Simulation summary

Compound, Space group, Case, Functional, Remark, Result, experiment
vanadium manganese iron boride (VMn12Fe10B6), #216, -, DFT-PBE, -, unit-cell parameter a 10.48 Å, -
cadmium mercury zinc telluride (CdHg2ZnTe4), #25, -, SevenNet-0 (machine-learned potential), without LO-TO splitting, highest-frequency Γ mode without LO–TO splitting 154 1/cm, -
CoNiGeSi, #6, -, rSCAN, doubtful: it includes the strain energy of another functional's geometry, formation energy -0.31 eV atom⁻¹, -
pyrite-type ruthenium diselenide, -, -, DFT (r2SCAN), -, volume 17.7 Å3/atom, volume 17.41 Å³/atom (diffraction)
Re2O4Cl5, #1, "biaxially strained by +1.5% in the (001) plane, cell otherwise fixed", HSE06@PBE, -, max. atomic spin moment ms 0.679 μB, -
MoReS2Te2, -, "two-dimensional structure, uniaxially strained by -2.4% along a shortest lattice vector", DFT-PBEsol, -, density of electronic states g(E) within roughly 0.2 eV on either side of the Fermi level 0.419 states/eV per atom; energy difference ΔE with respect to the unstrained lattice 6.483 meV/atom; 2D uniaxial stress σ (positive in tension) -2.856 N/m, -
MgZnGe2O6, R3, -, DFT (r2SCAN), -, formation energy -2.05 eV atom⁻¹, -
TaMoIrCo5, Amm2, -, SevenNet-0 (machine-learned potential), -, Hill-averaged shear modulus GH 51.49 GPa; VRH Young's modulus 144.2 GPa; Voigt-Reuss-Hill Poisson ratio ν_VRH 0.400; vL (polycrystal) 4.901 km/s; shear sound speed (polycrystalline) 2.002 km/s; Debye temperature ΘD from the average sound velocity 292.0 K, -
copper thiogallate, #123, [001] axis strained uniaxially by -0.8%, PBE+D3(BJ), -, ⟨ε⊥⟩ 0.184 %, -
AgS4Cl, #88, constrained to the AgS4Br lattice, WC, -, density of electronic states g(E) within roughly 0.4 eV on either side of the Fermi level 0.736 states/eV per atom, -
Pt3TeSSe4, -, "two-dimensional structure, uniaxially strained by +1.6% along a shortest lattice vector", DFT-PBEsol, -, computed smallest direct gap 1.237 eV, -
Pb2SSe, #166, -, DFT-PBE, -, Hill-averaged shear modulus GH 28.49 GPa; VRH Young's modulus 71.75 GPa; C11 85.50 GPa; C12 26.34 GPa; C13 37.22 GPa, -
strontium aluminum tin oxide (SrAl2SnO6), #155, constrained to the BaAl2SnO6 lattice, DFT-PBEsol, -, average nearest-neighbor distance ⟨dNN⟩ 1.994 Å; mean bond length between the Sr site and its 12 nearest neighbours 2.730 Å, -
aluminum gallium nitride (AlGa3N4), #156, [11-20] axis strained uniaxially by -0.75%, DFT (r2SCAN), -, me* 0.22 m_e, -
norsethite BaMgC2O6, #167, -, revPBE, doubtful: it includes the strain energy of another functional's geometry, ΔE (vs. R-3m phase) -5.46 meV/atom, -
Ag2Sb8O21, #12, -, LAK, -, density of electronic states g(E) within roughly 0.4 eV on either side of the Fermi level 0.152 states/eV per atom, -
Ni4InBi, F-43m, -, WC, -, volume 14.3 Å3/atom, -
LaZn2 intermetallic, #74, under an applied pressure of 2 GPa, DFT-PBEsol, -, density of electronic states g(E) within roughly 0.2 eV on either side of the Fermi level 0.707 states/eV per atom, -
zirconium platinum silicide (ZrPt3Si4), #6, +3% (001) biaxial strain, DFT-PBEsol, -, volume 16.2 Å3/atom, -
zirconium(I) bromide, #166, +2.4% (0001) biaxial strain, r²SCAN+rVV10, doubtful, density of electronic states g(E) within roughly 0.2 eV on either side of the Fermi level 0.150 states/eV per atom, -
manganese platinum nickel antimonide (Mn2PtNiSb2), #189, -, DFT-PBEsol, -, volume 16.8 Å3/atom, -
lithium tantalum oxide (Li7TaO6), #146, -, RPBE, -, computed energy gap 4.56 eV, -
Ti3Mo3C4Si2, #156, +1.6% (0001) biaxial strain, DFT-PBE, -, computed energy gap 0.00 eV, -
SmLaSb2Te2, #99, +1.5% (100) biaxial strain, DFT-PBEsol, -, volume 29.7 Å3/atom, -
lead zirconate titanate 50/50, #123, -, DFT-PBEsol, doubtful, me* 0.74 m_e, -
trigonal rubidium hexafluorogermanate, -, -, PET-MAD-S 1.6 (machine-learned potential), -, volume 15.5 Å3/atom, volume 15.61 Å³/atom (diffraction)
WO3, Im-3, +5.4% shear strain between [001] and [110], DFT-PBE, -, energy difference ΔE with respect to the unstrained lattice 8.752 meV/atom; stress in shear 3.697 GPa, -
CaMg14Nb intermetallic, #187, -, DFT (r2SCAN), doubtful: it includes the strain energy of another functional's geometry, formation energy 0.10 eV atom⁻¹, -
SnS2, -, sheet, HSE06@PBE, -, CBM depth below vacuum 5.01 eV, -
CsAs4F13, #82, -, DFT-PBEsol, -, lattice constant c 6.692 Å; theoretical density 3.681 g cm⁻³; average nearest-neighbor distance ⟨dNN⟩ 1.876 Å, "a = 9.568, c = 6.726 Å (200 K, diffraction)"
gold arsenide (AuAs3), #123, -, rSCAN, doubtful, density of electronic states g(E) within roughly 0.2 eV on either side of the Fermi level 0.407 states/eV per atom; avg. Fermi velocity vF 11.55 10⁵ m/s, -
IrNiGeSi, #26, [001] axis strained uniaxially by +2.4%, DFT-PBEsol, doubtful, energy difference ΔE with respect to the unstrained lattice 4.708 meV/atom, -